Computed values

MVS predicts that TiTe3 in Cmcm, orthorhombic has a computed energy band gap of 0.00 eV. PBEsol predicts that BaHfS3 in R-3c, rhombohedral has a computed minimum direct energy gap of 1.019 eV. LDA gives MoAg2 in R-3m, rhombohedral a DOS within ~0.2 eV of E_F of 0.698 states/eV per atom and a ⟨v_F⟩ of 6.015 10⁵ m/s. HSE03 gives MgMoSe4 in C2/c, monoclinic (+1.5% equibiaxial strain in (010)) a computed energy band gap of 0.23 eV. PBEsol gives Cs4Li4Te3Se in I4mm, tetragonal a heat of formation of -1.11 eV/atom. LDA (VWN) gives Ti2W2CN in I-4m2, tetragonal a computed energy band gap of 0.00 eV. AM05 gives famatinite Cu3SbS4 in I-42m, tetragonal (remark: without LO-TO splitting) a top zone-centre optical mode of 308 cm^-1. Experiment gives Cu3SbS4 (I-42m) a highest zone-centre phonon of 340 cm⁻¹ (nanostructure, micro-Raman). PBEsol predicts that Ba2CdTeO6 in R-3, rhombohedral (+1.2% equibiaxial strain in (0001)) has a strain energy per atom of 2.587 meV/atom and an average of the two in-plane principal stresses (tension taken as positive) of 2.358 GPa. HSE06 gives Ir2CoAl3 in P4/mmm, tetragonal a mean atomic volume of 12.8 Å^3/atom. PET-OMAD-S (machine-learned potential) gives CaZnSn in P4/nmm, tetragonal a polycrystalline shear modulus in the Voigt-Reuss-Hill approximation of 24.40 GPa, a VRH-averaged elastic modulus E of 62.42 GPa, an elastic stiffness constant C11 of 79.46 GPa, an elastic stiffness constant C12 of 25.38 GPa, an elastic stiffness constant C13 of 34.33 GPa and an elastic stiffness constant C33 of 76.54 GPa. vdW-DF-cx predicts that NbMnTe4 in P2/m, monoclinic has a net magnetization of 0.63 μ_B/atom. HSEsol predicts that NiPtF6 in R-3, rhombohedral has a mean atomic volume of 11.9 Å^3/atom. In experiments on it, the volume is 12.00 Å³/atom (diffraction). PBEsol predicts that FrAuSe in Cmcm, orthorhombic (remark: doubtful) has an average ε_∞ of 5.337 and a long-wavelength refractive index n_∞ averaged over polarisation directions of 2.310. BEEF-vdW gives TiPt2Se5Te in Cm, monoclinic (3 GPa) a mean atomic volume of 22.7 Å^3/atom. PBEsol predicts that CaSc2ZrO6 in R3, rhombohedral has a heat of formation of -3.48 eV/atom. vdW-DF3-opt2 predicts that Mg4TeS3 in P-43m has a polycrystalline shear modulus in the Voigt-Reuss-Hill approximation of 16.98 GPa, a VRH-averaged elastic modulus E of 45.77 GPa, a highest Γ-point phonon frequency of the simulation cell of 336.0 cm^-1, an E_mix (ref. MgTe and MgS, both F-43m) of 43.89 meV/atom, a ν_VRH of 0.348 and a polycrystalline longitudinal sound velocity of 5.245 km/s. r2SCAN gives MgCdZnTe3 in P1 a heat of formation of -0.72 eV/atom. PBEsol+D3(BJ) predicts that Ag3In2GaO6 in C2/m, monoclinic (remark: doubtful) has a directional harmonic mean hole mass ⟨1/m_h*⟩⁻¹ of 0.866 m_0. HSE06 gives Ga4BP4Sb in R3m, rhombohedral (3 GPa) a DOS within ~0.2 eV of E_F of 0.051 states/eV per atom. r2SCAN gives WNb3C4 in P-6m2, hexagonal a bulk resistivity at room temperature of 57.3 micro-ohm cm. mBEEF gives PtCoSi2 in P2_1, monoclinic (remark: doubtful: it includes the strain energy of another functional's geometry) a heat of formation of -0.41 eV/atom. PBEsol gives TiPd3Si8 in Pm-3m, cubic (constrained to the NiPd3Si8 lattice) a DOS within ~0.4 eV of E_F of 0.403 states/eV per atom. PBEsol predicts that chalcopyrite MgSiP2 in I-42d (+1.5% shear strain between [100] and [001]) has a computed energy band gap of 1.13 eV. In the lab, unstrained MgSiP2 (chalcopyrite, I-42d) shows a band gap of 2.34 eV (UV-vis-NIR transmittance). r²SCAN+D3(BJ) gives CaC2N2Se2 in C2/c, monoclinic (+1.2% uniaxial deformation along [010]) a mean atomic volume of 18.5 Å^3/atom.